First-principles data

NiPt [P6̄m2]
functional: r²SCAN
density of states within about 0.2 eV of the Fermi energy: 1.137 states/eV per atom
⟨vF⟩: 3.045 10⁵ m/s
spin polarization near EF: -69.44 %
largest atomic spin magnetic moment: 0.901 Bohr magnetons
lab value: Ni0.5Pt0.5 (alloy, Fm-3m): ordered moment 0.28 μB (for Ni, magnetic diffuse neutron scattering)

Sb2S2Te [I4/mmm], at 1.5 GPa
functional: GGA-PBE
remark: doubtful
density of states within about 0.2 eV of the Fermi energy: 0.131 states/eV per atom

BaSi2 [P6/mmm], at 0.5 GPa
functional: PW91+SOC
density of states within about 0.2 eV of the Fermi energy: 0.583 states/eV per atom

CuAl [P6̄m2], uniaxially strained by -2.25% along [0001]
functional: GGA-PBEsol
density of states within about 0.2 eV of the Fermi energy: 0.255 states/eV per atom
⟨vF⟩: 8.367 10⁵ m/s

CrMoO6 [P4/mmm]
functional: PW91+U
density of states within about 0.2 eV of the Fermi energy: 0.469 states/eV per atom
largest atomic spin magnetic moment: 1.225 Bohr magnetons

ordered Zr₀.₅Ti₀.₅Si [P2₁/m], (010) in-plane biaxial strain of +1%
functional: GGA-PBE
density of states within about 0.2 eV of the Fermi energy: 0.332 states/eV per atom
strain-induced change in total energy: 2.595 meV atom⁻¹
half-trace of the in-plane stress tensor (compression negative): 2.532 GPa

TaSnS4 [P-6m2]
functional: optB88-vdW
density of states within about 0.2 eV of the Fermi energy: 0.551 states/eV per atom

Ti2PtZn [P4/mmm]
functional: GGA-PBE
density of states within about 0.2 eV of the Fermi energy: 1.037 states/eV per atom
⟨vF⟩: 2.779 10⁵ m/s

ZnPt [P2₁3]
functional: GGA-PBE
density of states within about 0.2 eV of the Fermi energy: 0.401 states/eV per atom

Pb4C3Ge [Amm2]
functional: GGA-PBEsol
density of states within about 0.2 eV of the Fermi energy: 0.195 states/eV per atom

Ni2NCl [P-4m2]
functional: DFT-LDA
density of states within about 0.2 eV of the Fermi energy: 0.538 states/eV per atom
⟨vF⟩: 1.462 10⁵ m/s
c11: 219.7 GPa
c12: 37.97 GPa
c13: 124.3 GPa
c33: 315.7 GPa

SnSi4C2Ge3 [Cm], -2% uniaxial strain along [001]
functional: WC
density of states within about 0.2 eV of the Fermi energy: 0.112 states/eV per atom

NbTi [Pm3̄m]
functional: SCAN
density of states within about 0.2 eV of the Fermi energy: 1.959 states/eV per atom
⟨vF⟩: 3.902 10⁵ m/s

L12 TiCo₃ [Pm3̄m]
functional: GGA-PBE
density of states within about 0.2 eV of the Fermi energy: 1.126 states/eV per atom
⟨vF⟩: 2.415 10⁵ m/s
spin polarization near EF: -75.03 %
largest atomic spin magnetic moment: 1.081 Bohr magnetons

PdPtSbP [P3m1]
functional: DFT-LDA
density of states within about 0.2 eV of the Fermi energy: 0.474 states/eV per atom
⟨vF⟩: 6.032 10⁵ m/s

CoPt₂NiSi₄ [Pm]
functional: MS2
density of states within about 0.2 eV of the Fermi energy: 0.289 states/eV per atom

ZrWN₂ [R3̄m], lattice fixed to that of ZrTiN₂
functional: GGA-PBEsol
density of states within about 0.2 eV of the Fermi energy: 0.434 states/eV per atom
⟨vF⟩: 6.547 10⁵ m/s

LaZn2 [Imma], -0.8% biaxial strain in the (001) plane
functional: GGA-PBEsol
density of states within about 0.2 eV of the Fermi energy: 0.837 states/eV per atom
strain-induced change in total energy: 0.870 meV atom⁻¹
half-trace of the in-plane stress tensor (compression negative): -0.639 GPa

In₃PSb₂ [P3m1], lattice fixed to that of In₃AsSb₂
functional: GGA-PBE
density of states within about 0.2 eV of the Fermi energy: 0.055 states/eV per atom

InGa₃As₂Sb₂ [Pm], applied [001]–[010] shear of +1.12%
functional: revPBE
remark: doubtful
density of states within about 0.2 eV of the Fermi energy: 0.060 states/eV per atom

B1 TaC
functional: GGA-PBE
density of states within about 0.2 eV of the Fermi energy: 0.314 states/eV per atom
⟨vF⟩: 9.620 10⁵ m/s

Zn2PH [P-6m2], on the lattice of Zn2PF
functional: DFT-LDA
density of states within about 0.2 eV of the Fermi energy: 0.081 states/eV per atom

2H-NbSe2 [P63/mmc]
functional: r²SCAN
density of states within about 0.2 eV of the Fermi energy: 0.877 states/eV per atom

TaWCo₆ [P6̄m2], (112̄0) in-plane biaxial strain of +1.5%
functional: GGA-PBEsol
density of states within about 0.2 eV of the Fermi energy: 0.984 states/eV per atom
strain-induced change in total energy: 8.870 meV atom⁻¹
half-trace of the in-plane stress tensor (compression negative): 8.092 GPa

HfNb₂CN₂ [I4mm]
functional: GGA-PBE
density of states within about 0.2 eV of the Fermi energy: 0.304 states/eV per atom
Drude ħω_p (rms average over x, y and z): 7.130 eV
basal-plane Drude plasma energy ħω_p: 8.641 eV
ρ0λ averaged over transport directions: 8.274 10⁻¹⁶ Ω m²
(ρλ)_ab: 5.663 10⁻¹⁶ Ω m²

Co₃Ag₃Sn₂ [R3m], ferromagnetic
functional: DFT-LDA
density of states within about 0.2 eV of the Fermi energy: 0.947 states/eV per atom
spin polarization near EF: -51.69 %
largest atomic spin magnetic moment: 1.638 Bohr magnetons

Ca₂CdSb [Amm2], lattice fixed to that of Ca₂GaSb
functional: LAK
density of states within about 0.2 eV of the Fermi energy: 0.205 states/eV per atom
⟨vF⟩: 5.874 10⁵ m/s

Al₃N₂As [Imm2]
functional: GGA-PBEsol
density of states within about 0.2 eV of the Fermi energy: 0.141 states/eV per atom

SrInVO₄ [I4mm], at 7.5 GPa
functional: r²SCAN
remark: doubtful: the cells may be in different spin or electronic states, so their differences needn't come from the stated change
density of states within about 0.2 eV of the Fermi energy: 0.295 states/eV per atom

CoCu [P3m1], (0001) in-plane biaxial strain of -1.5%
functional: GGA-PBE
density of states within about 0.2 eV of the Fermi energy: 0.688 states/eV per atom
spin polarization near EF: -51.50 %
largest atomic spin magnetic moment: 1.621 Bohr magnetons
strain-induced change in total energy: 6.633 meV atom⁻¹
half-trace of the in-plane stress tensor (compression negative): -6.185 GPa

Ti₃Pb [P6₃/mmc], (0001) in-plane biaxial strain of +3.6%
functional: r²SCAN
density of states within about 0.2 eV of the Fermi energy: 1.212 states/eV per atom
strain-induced change in total energy: 27.14 meV atom⁻¹
half-trace of the in-plane stress tensor (compression negative): 6.221 GPa

CrZn3As2Cl2 [Cmm2]
functional: r2SCAN+rVV10
density of states within about 0.2 eV of the Fermi energy: 0.228 states/eV per atom
spin polarization near EF: 96.55 %
largest atomic spin magnetic moment: 3.459 Bohr magnetons